DFT results

MACE-MPA-0 (machine-learned potential) gives monoclinic Ge5Si7 in Cm (biaxially strained by -0.5% in the (001) plane) a volume per atom of 21.4 A^3/atom.
PBE predicts that tetragonal strontium titanate in P4mm has a ΔE relative to Pm-3m of -1.67 meV per atom.
PBEsol predicts that orthorhombic Sn2GeSiO8 in Cmm2 (uniaxial [001] strain of -1.5%) has a volume per atom of 10.3 A^3/atom.
LAK gives orthorhombic NbSi in Cmmm an electronic DOS in a window of about ±0.2 eV centered on the Fermi energy of 0.473 states/eV per atom and a Fermi-surface average of vF of 8.045 10⁵ m/s.
PBEsol predicts that orthorhombic PbTi3O8 in Cmmm has a volume per atom of 11.2 A^3/atom.
PBEsol predicts that MgZnO2 in P3m1 (remark: doubtful: it includes the strain energy of another functional's geometry) has a ΔE relative to P-4m2 of -13.70 meV per atom.
vdW-DF-cx gives hexagonal Pd2BiSb in P-6m2 a volume per atom of 21.3 A^3/atom.
PBE predicts that simple cubic germanium in Pm-3m has a volume per atom of 19.9 A^3/atom. As measured, Ge (Fd-3m) has a volume of 22.64 Å³/atom (298 K, diffraction).
PBEsol gives orthorhombic MnPtTe2 in Pmma (uniaxial [100] strain of +1%) a unit-cell edge length a of 5.571 angstrom, a b-axis length of 4.121 angstrom, a cell parameter along the c axis of 7.221 angstrom, a mass per unit volume of 10.12 g cm⁻³, a mean nearest-neighbour distance of 2.747 angstrom and a shortest Mn nearest-neighbour distance of 2.730 angstrom.
rSCAN predicts that antiperovskite Cr3PtN has a magnetic moment of 1.48 μ_B/atom.
PBE predicts that trigonal copper iron selenide in P3m1 (biaxially strained by +0.75% in the (0001) plane) has a magnetic moment of 0.94 μ_B/atom.
GFN1-xTB (tight binding) predicts that HfTi3O8 in Cm (+1.2% biaxial strain in the (001) plane) has a volume per atom of 11.4 A^3/atom.
PBEsol predicts that a sheet of Hf4SSe7 has an EA of 5.07 eV.
MACE-MPA-0 (machine-learned potential) gives hexagonal Ta6ZrSiC4 in P-6m2 a volume per atom of 13.5 A^3/atom.
PET-OMat-S (machine-learned potential) predicts that hexagonal MnGa2PbO6 in P-6m2 has a second-order elastic constant C11 of 88.70 GPa, a second-order elastic constant C12 of 272.3 GPa, a second-order elastic constant C13 of 78.42 GPa, a second-order elastic constant C33 of 202.4 GPa and a second-order elastic constant C44 of 42.79 GPa.
LDA (VWN) gives hexagonal MoReS4 in P-6m2 (lattice parameters set to MoReSe4 values) an electronic DOS in a window of about ±0.2 eV centered on the Fermi energy of 0.474 states/eV per atom.
r²SCAN predicts that tetragonal Hf2SiC in P4/mmm has a second-order elastic constant C33 of 354.3 GPa, a second-order elastic constant C44 of 80.30 GPa, a Poisson's ratio (Voigt–Reuss–Hill average) of 0.231, a polycrystalline P-wave velocity of 5.375 km s⁻¹, a polycrystalline transverse sound velocity of 3.178 km s⁻¹ and an elastic Debye temperature θD of 418.0 K.
PBE predicts that CeLaCo2Si2 in P4mm (+1% biaxial strain in the (001) plane) has a magnetic moment of 0.24 μ_B/atom.
PBE+D3(BJ) gives tetragonal ZnSnO2 in P4mm a wavenumber of the lowest-lying optical phonon at the Brillouin zone centre (negative if imaginary) of 144.5 cm-1, a relative permittivity εr (electronic contribution, averaged over directions) of 6.168 and a direction-averaged n(0) of 2.483.
PBE gives Ga8N5As3 in P3m1 a calculated Eg of 0.00 eV.
PBE predicts that trigonal Ga8N5P3 in P3m1 (+3% (0001) biaxial strain, out-of-plane dimension fixed) has a mean nearest-neighbour distance of 2.087 angstrom, a shortest P nearest-neighbour distance of 2.280 angstrom and a distance from P to its farthest first-shell neighbor of 2.426 angstrom.
EAM (force field) gives tetragonal CoNiAl2 in P4/mmm (at a pressure of 6 GPa) a wavenumber of the lowest-lying optical phonon at the Brillouin zone centre (negative if imaginary) of 183.8 cm-1.
PBEsol+SOC predicts that tetragonal KLaSn2O6 in P4/mmm (biaxially strained by +2% in the (110) plane) has a volume per atom of 13.7 A^3/atom.
PBE predicts that VO2 in I4/mmm (spins ferromagnetic) has a magnetic moment of 0.33 μ_B/atom.
PBE predicts that MgCdCu4O6 in Cm has a volume per atom of 12.6 A^3/atom.
HSE06 predicts that 2H-silicon carbide has a calculated Eg of 3.27 eV. As measured, it has a band gap of 3.33 eV (optical).
PBEsol gives cubic Zr3VC4 in Pm-3m a Poisson's ratio (Voigt–Reuss–Hill average) of 0.214, a polycrystalline P-wave velocity of 8.520 km s⁻¹, a polycrystalline transverse sound velocity of 5.141 km s⁻¹ and an elastic Debye temperature θD of 742.6 K.
PBEsol gives rhombohedral ZrSiC2 in R3m a hole effective mass (harmonic mean over directions) of 0.774 m_0.
GW (G0W0 from PBEsol) predicts that In3AlP4 in P-4m2 has a calculated Eg of 1.71 eV. In the lab, In3AlP4 (alloy, P63mc) shows a band gap of 2.05 eV (nanostructure, 300 K, cathodoluminescence).
LDA predicts that monoclinic In2Al2NAs3 in Pm (uniaxial [100] strain of +1.2%) has a unit-cell edge length a of 5.478 angstrom, a b-axis length of 3.786 angstrom, a cell parameter along the c axis of 7.991 angstrom, a mass per unit volume of 5.234 g cm⁻³, a mean nearest-neighbour distance of 2.251 angstrom and a shortest As nearest-neighbour distance of 2.414 angstrom.
PBE gives Fe2CoPt in R3m a volume per atom of 12.9 A^3/atom.
PBE gives a 2D form of zinc oxide a mean nearest-neighbour distance of 2.020 angstrom, a vertical distance between the top and bottom atoms of 0.000 angstrom, a unit-cell edge length a of 2.856 angstrom and a mean Zn-site bond distance (CN = 4) of 2.020 angstrom.